Simulation summary

tI16-B2CO | GGA-PBEsol | calculated smallest direct gap: 3.549 eV
Al4P3As in I-42m, +2.4% uniaxial strain along [001] | WC | calculated smallest direct gap: 1.509 eV
Cs2ScO6Cl in Fm-3m | SCAN+rVV10 | calculated smallest direct gap: 0.274 eV
NaBiTi2O6 in C2/m | HSE | calculated smallest direct gap: 4.224 eV [observed: Na0.5Bi0.5TiO3 (alloy, R3c): optical gap = 3.03 eV (ceramic, UV-visible)]
SrCO3 in R3m, +1% uniaxial strain along [1-100] | HSE12s | calculated smallest direct gap: 6.913 eV | energy relative to the unstrained cell: 0.477 meV/atom | uniaxial stress, positive in tension: 1.182 GPa
RbTaO3 in Pm-3m | HSE | calculated smallest direct gap: 3.880 eV
zinc blende GaAs | WC | calculated smallest direct gap: 0.419 eV [observed: band gap = 1.4 eV (zincblende)]
Rb2CaCl2I2 in I4/mmm | B3LYP | calculated smallest direct gap: 5.525 eV
BaCu2Te2 in P-3m1 | HSE | calculated smallest direct gap: 1.841 eV
K2HfCl2I4 in C2/m, +2.4% uniaxial strain along [001] | RS-DDH | calculated smallest direct gap: 4.097 eV
ScLu2AlO6 in C2/m | HSE12s | calculated smallest direct gap: 5.867 eV
Pb2Nb2O7 in C2/m | evGW0@r²SCAN | calculated smallest direct gap: 4.589 eV
Ag5BrI4 in I4/mmm | HSE | calculated smallest direct gap: 3.213 eV
TiSnPtS6 in P3m1 | rVV10 | calculated smallest direct gap: 0.320 eV
Mg2SeTe in R-3m, -2.4% biaxial strain in the (0001) plane | TASK | calculated smallest direct gap: 3.333 eV
GaAl7N8 in Cmmm, +2% biaxial strain in the (001) plane, other dimensions held | HSE | calculated smallest direct gap: 4.774 eV
Sc4InN5 in Immm | r²SCANh | calculated smallest direct gap: 1.840 eV
GeSi3 in R3m, -0.8% biaxial strain in the (0001) plane | PBE0 | calculated smallest direct gap: 2.667 eV
Al3InAs4 in P-43m, at 6 GPa | GGA-PBEsol | calculated smallest direct gap: 1.433 eV
Cd4SnTe5 in Imm2 | HSE | calculated smallest direct gap: 1.826 eV
TlCdFBr2 in P21/m | HSE | calculated smallest direct gap: 4.256 eV
RbZn2BO3Cl2 in R32 | DD-RSH-CAM+SOC | calculated smallest direct gap: 8.678 eV
chalcopyrite MgGeP2, +0.8% uniaxial strain along [001] | HISS | calculated smallest direct gap: 2.438 eV [observed: unstrained MgGeP2 (sphalerite, F-43m): band gap = 2.0 eV]
MgZnS2 in P3m1 | RS-DDH | calculated smallest direct gap: 4.139 eV
Li2SnF6 in P-31m | HSE | calculated smallest direct gap: 7.887 eV
Mg2C3 in C2/m, +2.4% uniaxial strain along [001] | HSE | calculated smallest direct gap: 2.802 eV | energy relative to the unstrained cell: 1.475 meV/atom | uniaxial stress, positive in tension: 1.848 GPa
Ga5Al2SbAs6 in R3m, +1% uniaxial strain along [11-20] | HSE | calculated smallest direct gap: 0.493 eV | energy relative to the unstrained cell: 0.908 meV/atom | uniaxial stress, positive in tension: 1.202 GPa
Rb3CdH5 in I4/mcm, +1.6% biaxial strain in the (001) plane | HSE | calculated smallest direct gap: 4.240 eV
KBiS2 in P-3m1 | HSE | calculated smallest direct gap: 2.458 eV [observed: KBiS2 (alloy, Fm-3m): band gap = 1.23 eV (diffuse reflectance)]
Mg4SSe3 in Cm | HSE | calculated smallest direct gap: 3.742 eV
NaLiMgS2 in P3m1 | GGA-PBEsol | calculated smallest direct gap: 2.780 eV
Lu3TaO7 in C2221, on the lattice of La3TaO7 | HSE | calculated smallest direct gap: 5.022 eV